Computed values

LiIr(SO4)2 in C2/m by r²SCAN → volume 11.1 A^3/atom
hydrogen chloride phase III by r²SCAN → mass density 1.53 g/cm³, formation energy ΔEcp relative to the most competing phases -531 meV atom⁻¹, cohesive energy (E_coh) 2.40 eV per atom; vs observed: density 1.56 g/cm³ (solid, corrected to 0 K)
Lu3H2Br4 in P-3m1 by r2SCAN+rVV10 → volume 21.4 A^3/atom
CsB₂C₄ in P-6m2 by r²SCAN → volume 18.6 A^3/atom
ZnZrNI₃ in Pmmn by r2SCAN+rVV10, averaged at 300 K → average hole effective mass 0.90 m_0
KGeP in P6₃mc by r2SCAN+rVV10 → volume 24.8 A^3/atom
B2 CaCd in Pm-3m by GGA-PBEsol → smallest principal value of the phonon-limited resistivity tensor at 300 K 11.08 micro-ohm cm, resistivity anisotropy ρ_max/ρ_min 1.00, square-wire resistivity ρ (w = 8 nm, T = 300 K) 18.3 micro-ohm cm
SrCo2P2 in I4/mmm by GGA-PBEsol → ΔEf -0.91 eV per atom
TlAgTe in Pnma by r2SCAN with spin-orbit coupling → valence-band-edge spin splitting calculated with r²SCAN 0.000 meV, valence-band-edge Rashba constant calculated with r²SCAN 0.00 eV Å, spin splitting at the bottom of the conduction band with the r2SCAN meta-GGA 0.000 meV, CBM Rashba splitting parameter calculated with r²SCAN 0.00 eV Å, valley splitting Δv of the valence band edge at the r²SCAN level 0.000 meV
KMoO₃F in P2₁/m by HSE → computed direct gap Eg^dir 4.93 eV, mass density 3.44 g/cm³, formation energy ΔEcp relative to the most competing phases 4 meV atom⁻¹
La₂ScMg in Fm-3m by GGA-PBEsol → ΔEf 0.02 eV per atom
ScTeI in Pmmn by an optimally tuned hybrid (PBE-based) → tuned amount of Fock exchange in the short range 29.6 %, spread of the WF selected for tuning 3.21 Å²
Li2(NH2)Br in Cmm2 by the Bethe-Salpeter equation (on r2SCAN's bands) → lowest singlet exciton binding energy from the Bethe–Salpeter equation 0.885 eV, energy of the first bright exciton relative to the lowest singlet exciton 0.000 meV, total oscillator strength of the first bright excitonic transition 2.25 per nm³, oscillator strength of the first bright exciton along its strongest polarization direction 6.7 per nm³, singlet–triplet energy gap ΔEST 254.3 meV
AcNiGe₃ in I4mm by r²SCAN → resistivity ρ at 300 K 13.9 micro-ohm cm
TaPb₇Se₂ in P3m1 by r2SCAN+rVV10 → ħω_p (largest principal component) 6.33 eV, ħω_p,max − ħω_p,min 2.51 eV
KLiBe₂F₆ in P1 by r2SCAN+rVV10 → volume 12.2 A^3/atom
CaTiN2 in Pmmn by r²SCAN (remark: or more) → electron effective mass in the heaviest direction 50 m_0
ordered In₁.₅Al₀.₅F₃ in Pnnm by r2SCAN with independent particles and HSE06's gap → ε∞ (IPA) 5.69, variation of the optical absorption onset with polarisation 0.74 eV, theoretical maximum solar cell efficiency for a film 500 nm thick 21.2 %
Lu₂S in P-3m1 by PBEsol with the coupling to phonons → electronic specific heat coefficient γ 8.16 mJ/(mol K²)
PbI₂ (lead iodide) in R3m by r2SCAN+rVV10 → frequency of the lowest-lying optical mode 58 cm-1, highest phonon frequency 133 cm-1
NaTaSe2 in P63/mmc by r²SCAN → ΔEf -1.10 eV per atom
Cd3ZnTe4 in I-42m by DD-r2SCANH with spin-orbit coupling → computed bandgap energy 1.70 eV
La₂Ti₂O₇ (lanthanum dititanate) in Cmc2₁ by HSE → computed bandgap energy 4.45 eV; vs observed: La2Ti2O7 (monoclinic perovskite, P21): band gap 3.8 eV
PdZr₂S₄ in Cm by vdW-DF3-opt2 → volume 20.7 A^3/atom
BaCd2Ge2 in I4/mmm by r2SCAN+rVV10 → volume 24.6 A^3/atom; vs observed: volume 25.03 Å³/atom (298 K, diffraction)
La₃Ni₄Ga₂ in C2/m by r²SCAN → ΔEf -0.48 eV per atom
ZnPbP14 in Pnma by r²SCAN → mass density 3.42 g/cm³, cohesive energy (E_coh) 3.34 eV per atom
SrPt2Ge2 in I4/mmm by r2SCAN, from the optical spectrum → Drude plasma frequency 5.58 eV
LiDyTi₂O₆ in Pmn2₁ by r²SCAN → electronic contribution to the dielectric constant 5.26, lowest zone-center optical phonon frequency 95 cm-1, frequency of the highest optical mode at the Γ point (LO–TO splitting included) 865 cm-1, average frequency of the IR-active modes 179 cm-1
Bi4SiTe5 in I4/m by r2SCAN, from the optical spectrum → Drude plasma frequency 7.50 eV
ThFe₂B₆ in Immm by r²SCAN → volume 9.3 A^3/atom
Li6BeO4 in Fd-3m, temperature: 300, bands: hse06, carriers: holes, doping: 19 by strained cells' stresses (r2SCAN) → longitudinal elastic constant supplied to AMSET 180 GPa